Computed values

Compound, Space group, System, Method, Remark, Compression modulus [GPa], measured
ordered W0.5Mo0.5S3, P4mm, -, PET-MAD-S 1.6 (machine-learned potential), doubtful: it relaxed to a cell whose proportions differ from the given one's by over 8%, 44, -
WMoSe4, P-6m2, -, LDA, -, 55, -
Hg3SSeTe, P3m1, -, PBE+D3, -, 46, -
PdPt2IrSi4, Pm, -, PET-OMAD-S (machine-learned potential), -, 192, -
TiHf2NbO8, Cmm2, -, PET-OMat-S (machine-learned potential), -, 208, -
rock-salt tantalum(IV) carbide, Fm-3m, -, AM05, -, 350, bulk modulus = 344 GPa (room-temperature experiment of Brown et al. 1966)
CSnO4, P21, -, PBE, -, 61, -
ordered Si0.5Ge0.5, P63/mmc, -, PET-OMAD-S (machine-learned potential), -, 81, -
Ni4Al3In, Im-3m, -, PET-OMat-S (machine-learned potential), -, 148, -
B20 cobalt monosilicide, -, -, PBE, doubtful, 220, bulk modulus = 207 GPa
ordered HgS0.5Se0.5, P-4m2, in the unit cell of Cd2SSe, PBE, -, 55, -
PtCo3Si4, R3, -, GFN1-xTB (tight binding), -, 147, -
Pb3CoS4, Cmmm, -, SevenNet-0 (machine-learned potential), not the ground state, 48, -
B1 rubidium iodide, -, under an applied pressure of 1 GPa, PBE, -, 14, RbI (Fm-3m) at ambient pressure: bulk modulus = 11.1 GPa (300 K)
VNbTaN3, P3m1, -, PET-OMat-S (machine-learned potential), -, 319, -
InSbAl2As4, Pm, -, PET-MAD-S 1.6 (machine-learned potential), -, 50, -